Simulation summary

When MgPd5Al4 [P4/mmm, No. 123] is calculated with DFT-PBEsol, the compression modulus is 145 GPa.

When lithium fluoride [P6_3/mmc, No. 194] is calculated with mBEEF, the average volume per atom is 9 Å^3/atom. Experimentally, LiF (Fm-3m) has a volume of 8.17 Å³/atom (diffraction).

We ran hybrid DFT (HSE06) on ordered PbSi0.25Ge0.75 [R3m, No. 160] (remark: without LO-TO splitting) and found that its maximum zone-center phonon frequency (no LO-TO splitting) is 382 1/cm.

When SrMgAgZn [R3m, No. 160] is calculated with DFT (r2SCAN), the heat of formation is -0.2 eV atom⁻¹.

When Na3TeF [Pm-3m, No. 221] (pressurized to 6 GPa) is calculated with DFT (LDA), the wavenumber of the lowest-lying optical phonon at the Brillouin zone centre (negative if imaginary) is 141.1 1/cm, the average ε_∞ is 4.252, the static refractive index n(0) averaged over directions is 2.062 and the birefringence n_∥ − n_⊥ relative to the optic axis is 0.000.

We ran hybrid DFT (HSE06) on Sr3ZnIn2 [P4/mmm] (on the lattice of Sr3MgIn2) and found that its density of states N(E) averaged over approximately E_F ± 0.2 eV is 0.518 states/eV per atom.

We ran PET-MAD-S 1.6 (machine-learned potential) on LaYSnSe [R3m, No. 160] and found that its G_Hill is 25.46 GPa, its E_Hill is 66.64 GPa, its elastic tensor component C11 is 83.92 GPa, its elastic tensor component C12 is 36.36 GPa, its elastic tensor component C13 is 49.06 GPa and its elastic tensor component C33 is 88.21 GPa.

When Zn2PtAg [P4/mmm, No. 123] is calculated with LAK (remark: doubtful), the average band velocity magnitude at E_F is 11.15 10⁵ m/s.

We ran WC on Cs2AgAuTiS4 [C222] (at 0.5 GPa) and found that its average volume per atom is 26 Å^3/atom.

We ran hybrid DFT (HSE06) on CsMg4P2As [P4/mmm] and found that its calculated VBM–CBM gap is 1.9 eV.

When ZrMnFeP2 [F222] is calculated with MACE-MPA-0 (machine-learned potential), the average volume per atom is 13 Å^3/atom.

We ran hybrid DFT (HSE06) on Mg3La2Ag [Pmm2] and found that its calculated VBM–CBM gap is 0.0 eV.

When Zr3WSSe7 [Pm, No. 6] is calculated with GFN1-xTB (tight binding) (remark: doubtful: it relaxed to a cell whose proportions differ from the given one's by over 8%), the average volume per atom is 22 Å^3/atom.

We ran PBEsol+DMFT on CrNb2CN2 [Immm, No. 71] ((010) in-plane biaxial strain of -3%) and found that its calculated VBM–CBM gap is 0.0 eV.

We ran DFT-PBEsol on HfPt3S8 [P-3m1, No. 164] ((0001) in-plane biaxial strain of +1.5%) and found that its calculated VBM–CBM gap is 0.3 eV.

When MgRhZn [Imma, No. 74] is calculated with DFT-PBEsol, the heat of formation is -0.4 eV atom⁻¹.